Simulation summary

Formula	Space group	Case	Theory	Remark	Calculated smallest direct gap [eV]	expt.
Na$_{2}$KScF$_{6}$	Fm$\bar{3}$m	-	PBE	-	5.078	-
Mg$_{3}$CdZn$_{2}$O$_{6}$	P3m1	7.5 GPa	PBE	-	1.834	-
1T-HfSe$_{2}$	-	+1.5% shear, axes [11$\bar{2}$0] and [0001]	GW (G0W0 from PBE)	-	2.101	unstrained HfSe2 (1T, P-3m1): smallest direct gap = 2.02 eV (reflectivity)
Cd$_{2}$HgS$_{3}$	P3m1	(0001)-plane biaxial strain: +2%	PBEsol0	-	1.825	-
In$_{2}$O$_{3}$	Pnma	-	PBEsol	doubtful: the gap is so narrow that the bands may be crossed or inverted	0.092	In2O3 (Ia-3): optical gap = 3.75 eV (direct, undoped)
Pb$_{2}$Si$_{2}$S$_{4}$TeSe$_{3}$	-	nanosheet	HSE06	-	1.337	-
1T-HfS$_{2}$	P$\bar{3}$m1	biaxially strained by -3.6% in the (0001) plane, cell otherwise fixed	HSE06@PBE	-	2.356	-
SnSiO4	Cmmm	-	PBE+D3(BJ)	-	1.699	-